Calculated properties

Within HSEsol, W substituting for Ti in TiCuAl4 (I4/mmm) (1 out of 4) is found to have a density of states within about 0.4 eV of the Fermi level of 0.445 states/eV per atom.
CuSn2GaO4 (C2/m) was studied in hybrid DFT (HSE06), where its calculated band gap equals 1.90 eV.
Within DD-RSH-CAM, Ca4BiTe2I (I4/mmm) is found to have a calculated widest gap near the Fermi level of 1.974 eV and a calculated gap between filled and empty levels of 1.974 eV.
A neutral Na vacancy (site 1 of 2) in KNa2YCl6 (R3) (30-atom cell) was studied in DFT (r2SCAN), where its calculated widest gap near the Fermi level equals 5.686 eV and its calculated gap between filled and empty levels equals 0.000 eV.
Within v2-sregTM, Ir substituting for Co (site 2 of 2) in Co4NiSi10 (I4/mmm) (25% Ir-doped) is found to have a density of states within about 0.4 eV of the Fermi level of 0.277 states/eV per atom.
Within HLE16, Te substituting for I in a sheet of Ca2MnI6 (1 out of 24) (remark: doubtful) is found to have an electron affinity of 6.84 eV.
Within r²SCANh, Sr2ZnO2I2 (C2/m) is found to have a calculated widest gap near the Fermi level of 4.532 eV and a calculated gap between filled and empty levels of 4.532 eV.
Within optB88-vdW, In7Te10 (R32) (remark: doubtful: it includes the strain energy of another functional's geometry) is found to have a formation energy of -0.31 eV/atom.
Within HSEsol, a neutral Mg vacancy defect in CaMgIn (P31m) (simulation box of 27 atoms) is found to have a density of states within about 0.4 eV of the Fermi level of 0.517 states/eV per atom.
Within r²SCAN+rVV10, Li substituting for Na in CsNa2H3 (Immm) (1 out of 18) is found to have a substitution energy of -0.16 eV.
Si substituting for vanadium (12-fold site) in V5Se4 (I4/m) (10% Si-doped) was studied in AM05, where its density of states within about 0.4 eV of the Fermi level equals 0.651 states/eV per atom.
Within PET-OMat-S (machine-learned potential), Sr2Ti2As2OF2 (I4/mmm) is found to have a volume of 18.1 Å³/atom.
Within DFT (r2SCAN), FeAsTe (P21/c) is found to have a volume of 17.9 Å³/atom.
Within rMS-RPBEl, the (100) face of MgHf2Ni2 (P4/mbm) (film thickness 14.4 Å) is found to have a calculated band gap of 0.00 eV.
The (110) face of Cs4CrTe4 (I-42m) (film thickness 5.3 Å) was studied in hybrid DFT (HSE06), where its magnetic moment equals 0.22 μB/atom.
Within DFT (PBEsol), BaCuN (P42/mmc) is found to have a density of states within about 0.4 eV of the Fermi level of 0.313 states/eV per atom.
Within DFT (r2SCAN), the (100) face of CaMgPd (Pnma) (film thickness 14.5 Å) is found to have a mean distance to the nearest neighbour of 2.806 Å, a distance between the film's outermost nuclei of 13.84 Å and a shortest distance between two atoms of 2.553 Å.
CaMgAgInSe4 (I-4) was studied in TPSSh, where its volume equals 29.7 Å³/atom.
Within PET-MAD-S 1.6 (machine-learned potential), a neutral Ga antisite on the In site (site 2 of 2) in In3GaAl4N8 (P-4) (32-atom simulation cell, with respect to the elemental phases) is found to have a formation energy of -1.01 eV.
A neutral N vacancy defect (site 4 of 6) in BaWN3 (P1) (simulation box of 30 atoms) was studied in DFT (LDA), where its calculated widest gap near the Fermi level equals 0.598 eV and its calculated gap between filled and empty levels equals 0.000 eV.
Within hybrid DFT (HSE06), TaPd6Cu5 (Cmmm) (remark: doubtful: it includes the strain energy of another functional's geometry) is found to have a formation energy of -0.34 eV/atom.
La5Sn3Cl (P63/mcm) was studied in BLYP, where its density of states within about 0.4 eV of the Fermi level equals 0.872 states/eV per atom.
Within HSEsol, a neutral W antisite on the Ta site in TaW4Mo (P-3m1) (simulation box of 36 atoms) is found to have a density of states within about 0.4 eV of the Fermi level of 0.332 states/eV per atom.
The (11-20) face of Sc2PBi (R-3m) (film thickness 7.6 Å) was studied in PET-OMAD-S (machine-learned potential), where its surface energy equals 1.22 J/m2.
Within DFT (r2SCAN), Ge11Si5 (R3m) is found to have a lattice constant a of 3.955 Å and a lattice constant c of 77.43 Å.
Within PET-OMat-S (machine-learned potential), Ga8S8TeSe3 (Pmm2) is found to have a volume of 26.2 Å³/atom.
Within hybrid DFT (HSE06), Zn substituting for Al (next to 4 Co and 4 Ti) in TiTaCo2Al4 (P4mm) (6.25% Zn-doped) is found to have a density of states within about 0.4 eV of the Fermi level of 0.418 states/eV per atom.
The (100) face of CdZn4S5 (Imm2) (film thickness 3.8 Å) was studied in HSEsol, where its calculated band gap equals 3.70 eV. Measurements on CdZn4S5 (alloy, F-43m) find a band gap of 3.25 eV (film, 190 nm, optical absorption).
The (100) face of AuCd-type NbPt (film thickness 4.6 Å) was studied in DFT (PBEsol), where its surface energy equals 2.35 J/m2.
Within LAK, Pb5SSe4 (P-1) is found to have a calculated band gap of 1.02 eV.
Within OFR2, a neutral Mg vacancy defect in MgAu5Al (P4/mmm) (simulation box of 28 atoms) is found to have a density of states within about 0.4 eV of the Fermi level of 0.313 states/eV per atom.
A neutral interstitial Li atom in Pb3Zr2TiO9 (P3m1) (30-atom simulation cell, with respect to the elemental phases) was studied in r²SCAN+rVV10 (remark: doubtful: it includes the strain energy of another functional's geometry), where its formation energy equals 0.04 eV.